DFT results

[r²SCAN+SOC] Ir10MnRe [C2/m]: near-Fermi-level density of states (DOS, window half-width ≈ 0.4 eV) = 0.812 states/eV per atom, maximum site-projected spin moment = 3.510 Bohr magnetons, magnitude of the largest atomic orbital magnetic moment = 0.081 Bohr magnetons
[rSCAN] CuSi [Pm-3m]: cell volume per atom = 13.3 Å^3/atom
[rev-vdW-DF2] AgBiSr [P6_3mc]: cell volume per atom = 30.1 Å^3/atom; vs lab value: AgBiSr (P63/mmc): volume = 29.10 Å³/atom (diffraction)
[rev-vdW-DF2] SnO (tin monoxide) [Pmn2_1], +3.6% shear, axes [100] and [001] (remark: doubtful: it relaxed to a cell whose proportions differ from the given one's by over 8%): minimum optical phonon frequency ω_min at the Γ point (imaginary modes negative) = 87.21 cm^-1
[HSE] gallium antimonide-I, +2.4% biaxial strain in (111), no Poisson relaxation: calculated band gap = 0.35 eV; vs lab value: unstrained GaSb (zincblende, F-43m): band gap = 0.67 eV (300 K)
[PET-OMAD-S (machine-learned potential)] AsMg4N6P [Cm]: cell volume per atom = 11.5 Å^3/atom
[GGA-PBEsol] Ni4YbZn [F-43m], lattice fixed to that of YbNi4Au (remark: doubtful): near-Fermi-level density of states (DOS, window half-width ≈ 0.2 eV) = 2.507 states/eV per atom, spin polarization near the Fermi level = -43.52 %
[HSE] Be3Zn2S5 [R3m]: calculated band gap = 3.65 eV
[WC] cubic magnesium germanide: calculated lowest direct bandgap = 0.998 eV; vs lab value: smallest direct gap = 1.64 eV (antifluorite, E0 transition at k = 0, tentative assignment, electroreflectance)
[DD-RSH-CAM] Au2HgSSe3Si [Cm], lattice fixed to that of Ag2HgSiSSe3: calculated lowest direct bandgap = 1.462 eV
[DFT-LDA] Sr2CaAu3Si6 [C2/m]: formation energy from the elements = -0.41 eV/atom
[r²SCAN+SOC] Na2SSnTe3Zn [Cm] (remark: doubtful: it includes the strain energy of another functional's geometry): formation energy from the elements = -0.68 eV/atom
[HSE] LiInS2 (lithium thioindate) [P3m1]: calculated band gap = 3.25 eV; vs lab value: LiInS2 (orthorhombic, Pna21): band gap = 3.57 eV
[GGA-PBEsol] ordered In0.25Ga0.5Al0.25Sb [Cm]: cell volume per atom = 30.1 Å^3/atom
[r²SCAN] IrPd3 [I4/mmm]: in-plane ρ0 × λ (⊥ c) = 6.486 10⁻¹⁶ Ω m², c-axis resistivity–mean free path product = 10.79 10⁻¹⁶ Ω m²
[GGA-PBEsol] AlAgCu2 [P4mm]: minimum optical phonon frequency ω_min at the Γ point (imaginary modes negative) = 116.4 cm^-1, ρph(300 K) in the ab plane = 5.476 micro-ohm cm, phonon contribution to the c-axis resistivity at room temperature = 6.122 micro-ohm cm, EPC constant λ = 0.305, electron mean free path at room temperature = 15.22 nm
[PET-OMat-S (machine-learned potential)] CNNbTi [P-6m2]: formation energy from the elements = -0.79 eV/atom
[r²SCAN+D4] Bi2O7Sr2 [Imma], (010) in-plane biaxial strain of +0.5%: calculated band gap = 0.82 eV
[r²SCAN] Cu2TaZn3 [P4/mmm]: lattice parameter a = 2.858 Å, unit-cell edge length c = 9.930 Å, ρ = 10.32 g/cm³, mean nearest-neighbour distance = 2.567 Å
[HSE] InIr2Zr [Pmmm]: cell volume per atom = 17.1 Å^3/atom
[rVV10] Br2INbO [C2/m]: formation energy from the elements = -1.60 eV/atom
[r²SCAN] AuInSSe [I2_12_12_1] (remark: doubtful: this method may have relaxed the cell to another structure than the given one): formation energy from the elements = -0.40 eV/atom
[GGA-PBEsol] Ba2O6TeZn [Fm-3m] (remark: doubtful): ε(0) = 20.1
[HSE] rutile iridium oxide, +2% strain along the [100] axis, no transverse cell relaxation: minimum optical phonon frequency ω_min at the Γ point (imaginary modes negative) = 186.6 cm^-1